DFT results

ZrTiTe3 in R-3 by r²SCAN → enthalpy of formation -0.94 eV per atom
Tm2Re3Os in P6_3/mmc by r²SCAN → ħω_p (r²SCAN) 4.34 eV, r2SCAN square-wire resistivity ρ (w = 8 nm, T = 300 K) 58.8 μΩ-cm, electron-phonon resistivity at 77 K in the Ziman approximation 11.15 μΩ-cm, r2SCAN Drude scattering time τ at 300 K 4.4 fs, phonon-limited temperature coefficient of resistivity α (r2SCAN, 300 K) 0.350 % per K, ρ_max/ρ_min over crystal directions in r2SCAN 1.23
KTl3Cu4O4 in Cm, temperature: 300, bands: hse06, carriers: holes, doping: 19 by strained cells' stresses (r2SCAN+U) → longitudinal elastic stiffness given to AMSET 43 GPa
LuAgZn2Te4 in R3m by r2SCAN+rVV10 → magnetic moment 0.00 μB/atom
BeSiB2P4 in I-4, (116) face by r²SCAN (remark: may be polar) → E_surf 1.59 J m⁻²
Gd2W4O15 in P2_1/c by r2SCAN, with HSE06's ε∞ → static dielectric constant ε0 8.1
CaNb2O6 in Pbcn by r2SCAN, of the electrons alone, at long wavelengths → birefringence magnitude 0.122, n 2.091 [experiment: refractive index = 2.1 (along b, immersion in S-Se melts)]
CuMg2AlTe4 in I-4, wavelength: 355, thickness: 2000, diameter: 80, bias: 5, gap: HSE06, bands: semilocal by AMSET (on r2SCAN's bands) → photodiode electron mobility μn 417.1 cm²/(V s), hole drift mobility in the photodiode 51.7 cm²/(V s)